Calculated properties

We ran r2SCAN meta-GGA on Pd₃Te₈ in R-3, rhombohedral (at 4 gigapascals) and found that its a is 9.312 angstrom, its length of lattice vector c is 10.66 angstrom, its volumetric mass density is 8.337 g cm⁻³, its mean distance to the closest neighbouring atom is 2.665 angstrom, its smallest first-neighbour distance of tellurium is 2.654 angstrom and its largest Te–ligand distance in the first coordination shell is 3.126 angstrom.
We ran r2SCAN meta-GGA on Ga5PAs2Sb2 in I-4m2 and found that its a is 4.113 angstrom, its length of lattice vector c is 29.05 angstrom, its volumetric mass density is 5.223 g cm⁻³ and its mean distance to the closest neighbouring atom is 2.490 angstrom.
We ran r2SCAN meta-GGA on TaNbPd₄ in Cmmm, orthorhombic (under biaxial strain of -2% in the (001) plane) and found that its a is 4.657 angstrom, its b-axis length is 8.249 angstrom, its length of lattice vector c is 4.818 angstrom, its volumetric mass density is 12.55 g cm⁻³, its mean distance to the closest neighbouring atom is 2.693 angstrom and its smallest first-neighbour distance of niobium is 2.692 angstrom.
When CsInI₃ in R-3, rhombohedral (under biaxial strain of +1.5% in the (0001) plane) is calculated with DFT (PBEsol), the a is 8.650 angstrom, the length of lattice vector c is 20.43 angstrom, the volumetric mass density is 4.731 g cm⁻³, the mean distance to the closest neighbouring atom is 3.225 angstrom, the smallest first-neighbour distance of cesium is 4.088 angstrom and the largest Cs–ligand distance in the first coordination shell is 4.562 angstrom.
When MoCoNi₂ in P4/mmm, tetragonal is calculated with DFT (PBEsol), the a is 3.510 angstrom, the length of lattice vector c is 3.706 angstrom, the volumetric mass density is 9.903 g cm⁻³ and the mean distance to the closest neighbouring atom is 2.482 angstrom.
We ran r2SCAN meta-GGA on Ni₇Ge₂Si₂ in P3m1, trigonal and found that its a is 3.889 angstrom, its length of lattice vector c is 9.837 angstrom, its volumetric mass density is 7.891 g cm⁻³, its mean distance to the closest neighbouring atom is 2.311 angstrom, its smallest first-neighbour distance of germanium is 2.246 angstrom and its largest Ge–ligand distance in the first coordination shell is 2.615 angstrom.
When Hf₂ZrTiO₈ in C2/m, monoclinic is calculated with HSE06 hybrid DFT, the a is 9.490 angstrom, the b-axis length is 6.315 angstrom, the length of lattice vector c is 4.778 angstrom, the volumetric mass density is 7.239 g cm⁻³, the mean distance to the closest neighbouring atom is 2.008 angstrom and the angle β between the conventional lattice vectors a and c is 90.01 °.
We ran r2SCAN meta-GGA on Y3NiZn2Al3 in P-62m (-1% uniaxial strain along [0001]) and found that its a is 7.022 angstrom, its length of lattice vector c is 4.101 angstrom, its volumetric mass density is 5.093 g cm⁻³, its mean distance to the closest neighbouring atom is 2.718 angstrom, its smallest first-neighbour distance of zinc is 2.791 angstrom and its largest Zn–ligand distance in the first coordination shell is 2.963 angstrom.
We ran r2SCAN meta-GGA on Ba₂MgBi₂ in Cmc2₁, orthorhombic (-1.6% axial strain in the [010] direction) and found that its a is 5.019 angstrom, its b-axis length is 18.43 angstrom, its length of lattice vector c is 8.699 angstrom, its volumetric mass density is 5.917 g cm⁻³, its mean distance to the closest neighbouring atom is 3.193 angstrom and its smallest first-neighbour distance of magnesium is 2.956 angstrom.
We ran r2SCAN meta-GGA on Hf₉Ni₁₁ in I4/m, tetragonal (at 4 gigapascals) and found that its a is 9.734 angstrom, its length of lattice vector c is 6.335 angstrom, its volumetric mass density is 12.46 g cm⁻³, its mean distance to the closest neighbouring atom is 2.593 angstrom, its smallest first-neighbour distance of nickel is 2.570 angstrom and its largest Ni–ligand distance in the first coordination shell is 3.058 angstrom. In experiments on Hf9Ni11 (I4/m) at ambient pressure, a = 9.801, c = 6.532 Å (polycrystal, powder XRD).
When Zr₂TiSn₂Se₁₀ in P3m1, trigonal (-0.8% axial strain in the [1-100] direction) is calculated with HSE06+D3, the a is 3.729 angstrom, the length of lattice vector c is 31.53 angstrom, the volumetric mass density is 5.472 g cm⁻³, the mean distance to the closest neighbouring atom is 2.653 angstrom, the smallest first-neighbour distance of titanium is 2.580 angstrom and the largest Ti–ligand distance in the first coordination shell is 2.593 angstrom.
We ran r2SCAN meta-GGA on Hg₇Se₆Te in R3m, rhombohedral (at 1 gigapascals) and found that its a is 4.390 angstrom, its length of lattice vector c is 75.28 angstrom, its volumetric mass density is 7.953 g cm⁻³, its mean distance to the closest neighbouring atom is 2.672 angstrom, its smallest first-neighbour distance of selenium is 2.638 angstrom and its largest Se–ligand distance in the first coordination shell is 2.680 angstrom.
We ran rVV10 on C₁₄H₂₄N₂NiO₁₅P₄ in C2/c, monoclinic (at 1 gigapascals) and found that its a is 18.73 angstrom, its b-axis length is 17.48 angstrom, its length of lattice vector c is 7.086 angstrom, its volumetric mass density is 1.974 g cm⁻³, its mean distance to the closest neighbouring atom is 1.181 angstrom and its smallest first-neighbour distance of oxygen is 1.000 angstrom.
We ran HSE06 hybrid DFT on Cu₂HgSiS₂TeSe in P1, triclinic and found that its a is 5.714 angstrom, its b-axis length is 5.724 angstrom, its length of lattice vector c is 6.721 angstrom, its volumetric mass density is 5.822 g cm⁻³, its mean distance to the closest neighbouring atom is 2.311 angstrom and its smallest first-neighbour distance of tellurium is 2.510 angstrom.
When Ta₃FeCo₇Sn in R3m, rhombohedral (at 6 gigapascals) is calculated with DFT (PBEsol), the a is 4.708 angstrom, the length of lattice vector c is 22.77 angstrom, the volumetric mass density is 12.88 g cm⁻³, the mean distance to the closest neighbouring atom is 2.445 angstrom, the smallest first-neighbour distance of tin is 2.743 angstrom and the largest Sn–ligand distance in the first coordination shell is 2.892 angstrom.
When Ba₂Pt₃CuSn₄ in P-4m2, tetragonal (at 0.5 gigapascals) is calculated with r2SCAN meta-GGA, the a is 4.741 angstrom, the length of lattice vector c is 10.66 angstrom, the volumetric mass density is 9.695 g cm⁻³, the mean distance to the closest neighbouring atom is 2.870 angstrom, the smallest first-neighbour distance of barium is 3.526 angstrom and the largest Ba–ligand distance in the first coordination shell is 4.051 angstrom.
When Ag₂ZnSiS₄ in Pc, monoclinic (+1.5% axial strain in the [001] direction) is calculated with HSE06 hybrid DFT, the a is 6.451 angstrom, the b-axis length is 6.564 angstrom, the length of lattice vector c is 10.35 angstrom, the volumetric mass density is 4.282 g cm⁻³, the mean distance to the closest neighbouring atom is 2.263 angstrom and the smallest first-neighbour distance of silicon is 2.131 angstrom. As measured, unstrained Ag2ZnSiS4 (monoclinic, Pc) has a density of 4.366 g/cm³ (calculated from X-ray cell).
We ran HSE06 hybrid DFT on Cd2Be4Se3Te3 in P3m1 and found that its a is 4.015 angstrom, its length of lattice vector c is 20.16 angstrom, its volumetric mass density is 5.194 g cm⁻³, its mean distance to the closest neighbouring atom is 2.387 angstrom, its smallest first-neighbour distance of cadmium is 2.592 angstrom and its largest Cd–ligand distance in the first coordination shell is 2.774 angstrom.
When HfZr₇ in Immm, orthorhombic is calculated with r2SCAN meta-GGA, the a is 3.137 angstrom, the b-axis length is 9.920 angstrom, the length of lattice vector c is 11.87 angstrom, the volumetric mass density is 7.348 g cm⁻³, the mean distance to the closest neighbouring atom is 2.956 angstrom and the smallest first-neighbour distance of zirconium is 2.911 angstrom.
We ran r2SCAN meta-GGA on Rh₅Sn₃ in Cmmm, orthorhombic (under biaxial strain of -1.2% in the (001) plane) and found that its a is 7.258 angstrom, its b-axis length is 8.319 angstrom, its length of lattice vector c is 4.196 angstrom, its volumetric mass density is 11.41 g cm⁻³, its mean distance to the closest neighbouring atom is 2.688 angstrom and its smallest first-neighbour distance of rhodium is 2.614 angstrom.
We ran r2SCAN meta-GGA on Ba3Cr2O8 in R-3m (+1.5% biaxial strain in the (10-10) plane) and found that its a is 5.701 angstrom, its length of lattice vector c is 21.70 angstrom, its volumetric mass density is 5.176 g cm⁻³, its mean distance to the closest neighbouring atom is 1.927 angstrom, its smallest first-neighbour distance of barium is 2.656 angstrom and its largest Ba–ligand distance in the first coordination shell is 2.962 angstrom. Experimentally, unstrained Ba3Cr2O8 (hexagonal, R-3m) has a density of 5.25 g/cm³ (298 K). Experimentally, unstrained Ba3Cr2O8 (R-3m) has a = 5.757, c = 21.388 Å (diffraction).
When In₂HgTe₂ in P2₁/m, monoclinic is calculated with DFT (PBEsol), the a is 6.117 angstrom, the b-axis length is 4.241 angstrom, the length of lattice vector c is 11.43 angstrom, the volumetric mass density is 7.709 g cm⁻³, the mean distance to the closest neighbouring atom is 2.959 angstrom and the angle β between the conventional lattice vectors a and c is 95.32 °.
We ran DFT (PBEsol) on U3O8 in Cmmm and found that its a is 6.934 angstrom, its b-axis length is 11.48 angstrom, its length of lattice vector c is 4.125 angstrom, its volumetric mass density is 8.516 g cm⁻³, its mean distance to the closest neighbouring atom is 2.088 angstrom and its smallest first-neighbour distance of uranium is 2.062 angstrom. In the lab, U3O8 (Amm2) shows a density of 8.3 g/cm³ (298 K).
We ran HSE06 hybrid DFT on ordered inverse spinel dizinc titanate (under biaxial strain of -0.75% in the (001) plane) and found that its a is 5.969 angstrom, its length of lattice vector c is 8.497 angstrom, its volumetric mass density is 5.324 g cm⁻³, its mean distance to the closest neighbouring atom is 1.948 angstrom, its smallest first-neighbour distance of zinc is 1.976 angstrom and its largest Zn–ligand distance in the first coordination shell is 2.149 angstrom. In the lab, unstrained Zn2TiO4 (P4122) shows a = 5.993, c = 8.427 Å (powder). In the lab, unstrained Zn2TiO4 (spinel, Fd-3m) shows a density of 5.12 g/cm³.